Calculated properties

formula; symmetry; system; functional; remark; result; measured
BaMg3La2; P4/mmm; -; r2SCAN; -; "unit cell dimension a 4.073 Å; c 12.52 Å; calculated density 3.902 g cm⁻³; mean nearest-neighbour (NN) spacing 3.508 Å; mean interatomic distance between barium and its 14 nearest neighbouring atoms 3.946 Å"; -
CsCl-type CoZr; -; -; PBEsol; "not the ground state; without LO-TO splitting"; ω_max(Γ) 184 cm-1; -
ordered Sr0.25Ba0.75S; P4/mmm; -; PBEsol; without LO-TO splitting; ω_max(Γ) 246 cm-1; -
L21 TiCo2Al; -; +2% uniaxial strain along [110]; HSE06; doubtful; "density of states N(E) averaged over approximately EF ± 0.2 eV 0.219 states/eV per atom; degree of spin polarisation around EF 84.26 %; maximum atom-resolved spin moment 1.147 Bohr magnetons"; unstrained TiCo2Al (Fm-3m): ordered moment 0.35 μB (for Co)
NbS2; R-3m; -1.5% biaxial strain in the (0001) plane, other dimensions held; HSE06+D3(BJ); -; computed band gap 0.00 eV; unstrained NbS2 (2H, P63/mmc): band gap 0 eV (a metal, no gap)
CrZnAl2; I-4m2; on the lattice of WZnAl2; optPBE-vdW; -; magnetic moment per atom 0.40 Bohr magnetons per atom; -
ordered CuAlSe0.5S0.5Te; C2; -; LDA; -; "hole effective mass mh* harmonically averaged over directions 0.294 m0; CuAlSTe–CuAlSeTe mixing energy (I212121 endmembers as reference) -1.873 meV atom⁻¹"; -
CdIn2SiO6; R3; -; r2SCAN; -; cell volume per atom 11.4 Å^3/atom; -
AlCu; P6/mmm; -; r²SCAN+D4; -; density of states N(E) averaged over approximately EF ± 0.2 eV 0.284 states/eV per atom; -
CaSnTeO6; P312; -; PET-MAD-S 1.6 (machine-learned potential); without LO-TO splitting; ω_max(Γ) 684 cm-1; -
Be2HgSSe2; Cmc21; -; PBEsol; -; "lowest Γ-point phonon frequency excluding acoustic modes (imaginary reported as negative) 42.53 cm-1; average ε∞ 7.377; mean long-wavelength refractive index 2.716"; -
MnBeZn2O4; I-42m; -1.6% uniaxial strain along [110]; PET-OMat-S (machine-learned potential); -; "strain energy 1.091 meV atom⁻¹; σ (uniaxial, tension positive) -1.976 GPa"; -